Computed values

[PBEsol] La5N4Sb [C2/m], -1.5% biaxial strain in the (010) plane, other dimensions held: average nearest-neighbor distance ⟨d_NN⟩ = 2.527 Å, min. N–1NN distance = 2.379 Å, d_max from N to its first coordination shell = 2.701 Å
[r²SCAN+rVV10] MoSTe [R3m], +2.4% biaxial strain in the (0001) plane: calculated min. direct gap = 1.243 eV
[MACE-MPA-0 (machine-learned potential)] chalcopyrite GaCuSe2, (001) in-plane biaxial strain of +3%: atomic volume = 23.2 Å3/atom; vs expt.: unstrained GaCuSe2 (I-42d): volume = 21.76 Å³/atom (293 K, diffraction)
[PBEsol] InGaS2 [P4/mmm] (remark: without LO-TO splitting): highest-frequency Γ mode without LO–TO splitting = 246 1/cm
[PBEsol] Al2CuNi2Ir [P-4m2]: atomic volume = 14.9 Å3/atom
[r²SCAN+D3(BJ)] CaI2, sheet: calculated min. direct gap = 4.940 eV
[PBEsol] Tl3BrI2 [P4/mmm] (remark: doubtful): directionally averaged hole effective mass (harmonic mean) = 0.317 m_0
[PBEsol] TaTiO4 [Cmmm]: E_f = -2.96 eV/atom
[PET-OMAD-S+D3(BJ) (machine-learned potential)] ordered Ge0.5Sn0.5I2, sheet, biaxial in-plane strain ε = -1.5%: energy relative to the unstrained structure = 1.954 meV per atom, mean in-plane 2D stress (positive = tensile) = -0.415 N/m
[PBEsol] TaTiC2 [R-3m], (0001) in-plane biaxial strain of -3%: relative change in the (0001) interplanar spacing = 1.964 %
[PBE0@PBE] Sr2BaS3 [P-3m1]: calculated band-gap energy = 3.91 eV
[LDA] PtFe [Pm-3m], at the lattice parameters of FeCo: DOS within ~0.2 eV of E_F = 1.315 states/eV per atom, ⟨v_F⟩ = 4.110 10⁵ m/s, spin polarization near the Fermi level = -33.03 %, maximum atom-resolved spin moment = 1.724 Bohr magnetons; vs expt.: unstrained PtFe (chemically ordered): ordered moment = 2.8 μB (for Fe, neutron diffraction)